Calculated properties

Formula  Symmetry  System  Theory  Remark  Result  lab value
PSb4Se7  P-3m1, trigonal  -  r2SCAN  -  ω_p,mid/ω_p,max (principal values) 1; integrated solar absorptance A_sol of an optically flat surface 37 %; visible light transmission (VLT) at 10 nm film thickness 9 %; −ε′/ε″ (633 nm) 0.00; optical reflectance for 633 nm light 64 %; reflectivity difference ΔR between polarisations at λ = 633 nm 1 points  -
BeTe  F-43m  start: r²SCAN  GW (G0W0@r²SCAN)  -  computed E_g 3.26 eV  band gap = 2.7 eV (zincblende)
ClGdMoO4  C2/m, monoclinic  -  r²SCAN+U  -  B_0 75 GPa  -
Al2TeSe4  I4/m  -  HSE06  -  computed E_g 2.26 eV  -
Bi10Te3  R-3m, rhombohedral  -  Boltzmann equation in r²SCAN+rVV10  without scattering by electrons; metallic, and in good metals electrons carry most of the heat; the lattice part leaves out scattering by electrons, so may be too high  r²SCAN+rVV10 κ_l,avg at room temperature 1.6 W/(m K)  -
Sc3Te4  I4/mmm, tetragonal  -  r2SCAN  -  enthalpy of formation -1.37 eV per atom  -
bcc molybdenum  -  -  r2SCAN  -  clean-limit λ_L (r2SCAN, SOC-corrected where applicable) 27 nm; r2SCAN superconducting coherence length in the clean limit, including any spin-orbit correction 1273 nm; electron–phonon coupling constant times mean square phonon energy 245 meV²; Allen-Dynes logarithmic average frequency ω_ln (r2SCAN, any SOC correction included) 22.8 meV  -
Ag5Hg2Mg  Pbam, orthorhombic  -  r²SCAN+rVV10  -  crystallographic density D_x 11.12 g cm⁻³; formation energy ΔE_cp relative to the most competing phases 5 meV/atom; cohesive energy 2.46 eV per atom; total density of states (TDOS) at E_F 0.25 per eV per atom  -
Mg3V2O8  Cmce  -  HSE06  -  κ_lat (a axis, 300 K, HSE06 BTE) 7.19 W/(m K); κ_L along b at room temperature (BTE, HSE06) 7.32 W/(m K); c-axis lattice thermal conductivity at room temperature from the Boltzmann transport equation with HSE06 8.69 W/(m K); thermal-conductivity-weighted median phonon mean free path at room temperature from HSE06 BTE calculations 40.4 nm; mean phonon thermal conductivity κ_ph at room temperature for isotopically pure material (Boltzmann transport, HSE06) 7.77 W/(m K); fraction of the scattering of heat-carrying phonons arising from four-phonon (4ph) processes in an HSE06 Boltzmann transport calculation at room temperature 3.9 %  -
Heusler InNi2Sc  -  -  PBEsol  -  cell volume per atom 14.8 Å^3/atom  -
As2LuNi4  P4_2/mnm, tetragonal  -  r2SCAN  -  shear modulus G 68 GPa; Young's modulus 179 GPa  -
chalcopyrite copper aluminum diselenide  I-42d, tetragonal  -  Boltzmann equation in r²SCAN  -  relative coherence contribution to the lattice thermal conductivity at room temperature (BTE, r2SCAN) 1.97 %; max-to-min anisotropy ratio of the phonon thermal conductivity at room temperature from r²SCAN BTE calculations 1.09; lowest directional κ_L at room temperature (r2SCAN, phonon BTE) 5.55 W/(m K); r2SCAN BTE mode-averaged phonon linewidth normalized by frequency at room temperature 1.74 %; κ_l,avg (300 K, phonon BTE, r2SCAN) 5.72 W/(m K)  -
N3Na3W  Cc, monoclinic  -  HSE06  -  computed E_g 2.85 eV  -
NiO6Si2Zn  C2/c, monoclinic  (010)-oriented surface  r2SCAN  -  ionization potential 6.47 eV  -
BiSe3Y  R3m, rhombohedral  (11-20)-oriented surface  r2SCAN  -  surface energy γ 0.61 J m-2  -
Ti4MnPd3  P4/mmm  -  r2SCAN  the magnetic order is undecided  maximum local magnetic moment 0.86 μB; magnetic polarization J 0.00 T; absolute spin polarisation at the Fermi level 0.00 %; energetic preference for ferromagnetism over the lowest-lying alternative ordering -1 meV per magnetic atom  -